Q: What does rVV10 give for rhombohedral Ge2Si3C3Sn2 (R3m, rhombohedral)?
A: The density of states within about 0.2 eV of the Fermi level is 0.167 states/eV per atom.

Q: What does DFT (PBEsol) give for rhombohedral Ni2PtCo2 (R3m, rhombohedral)?
A: The volume is 11.6 Å³ per atom.

Task: estimate the DFT (PBEsol) result for cubic ordered Si0.125Ge0.875 (P-43m, cubic) (ε_biax = +1% in the (110) plane).
Answer: volume 22.9 Å³ per atom

Q: What does DFT-LDA give for Ba2PbSnO6 (P4/mmm) (remark: doubtful)?
A: The density of states within about 0.2 eV of the Fermi level is 0.241 states/eV per atom.

Q: What does AM05 give for tetragonal CuCoTi2 (P4/mmm, tetragonal)?
A: The density of states within about 0.2 eV of the Fermi level is 1.138 states/eV per atom and the mean Fermi velocity is 2.778 10⁵ m/s.

Q: What does DFT (PBEsol) give for rhombohedral ordered Sn0.5Si0.5C (R3m, rhombohedral)?
A: The bulk modulus is 169 GPa.

Q: What does PBE+D3 give for orthorhombic ordered Sn0.5Si0.5O2 (Pmn21, orthorhombic) (ε_biax = +0.5% in the (001) plane)?
A: The hole mass (harmonic mean over directions) is 1.696 m_e.

Q: What does PET-MAD-S 1.6 (machine-learned potential) give for tetragonal Cu2Ni (I4/mmm, tetragonal) (ε_biax = -0.8% in the (001) plane) (remark: without LO-TO splitting)?
A: The highest zone-center phonon frequency is 255 cm⁻¹.

Task: estimate the DFT-LDA result for cubic SrTiO3 (Pm-3m) (-1.6% biaxial strain in the (001) plane) (remark: without LO-TO splitting).
Answer: highest zone-center phonon frequency 607 cm⁻¹
Experimentally, unstrained SrTiO3 (cubic perovskite, Pm-3m) has a highest zone-centre phonon of 546.1 cm⁻¹ (single crystal, 300 K, FTIR reflectivity).

Q: What does PET-OMat-S (machine-learned potential) give for anatase-type SnO2 (under uniaxial strain of -1% in the [110] direction)?
A: The energy relative to the unstrained cell is 0.495 meV/atom and the uniaxial stress, positive in tension is -1.067 GPa.

Q: What does Tersoff (force field) give for 39R-SiC (R3m) (+4.5% biaxial strain in the (0001) plane)?
A: The volume is 11.2 Å³ per atom.
Experiment gives unstrained SiC (P3m1) a volume of 10.35 Å³/atom (diffraction).

Q: What does DFT (PBEsol) give for orthorhombic FeCo (Pmm2, orthorhombic) (ε_biax = -2% in the (001) plane)?
A: The lattice constant a is 2.727 Å, the lattice constant b is 3.874 Å, the lattice constant c is 8.021 Å, the density is 8.996 g/cm³, the mean distance to the nearest neighbour is 2.369 Å and the shortest distance from Co to its first shell of neighbours is 2.369 Å.
In the lab, unstrained FeCo (wairauite, Pm-3m) shows a density of 8.23 g/cm³ (calculated from X-ray cell).

Q: What does optB88-vdW give for L12 Ni3Fe (Pm-3m, cubic)?
A: The volume is 11.0 Å³ per atom.
Measurements on Ni3Fe (Pm-3m) find a volume of 11.14 Å³/atom (diffraction).

Q: What does DFT (PBEsol) give for orthorhombic ordered Ta0.5Nb0.5P (Pmm2, orthorhombic) (ε_biax = -1.5% in the (010) plane)?
A: The calculated band gap is 0.00 eV.

Task: estimate the DFT (PBEsol) result for ScYAl2N4 (P2/m) (-3% biaxial strain in the (010) plane).
Answer: calculated smallest direct gap 0.470 eV

Q: What does r2SCAN meta-GGA give for hexagonal NiS (P63/mmc, hexagonal) (lattice parameters set to NiSe values) (remark: doubtful)?
A: The net magnetic moment is 0.84 μB per atom.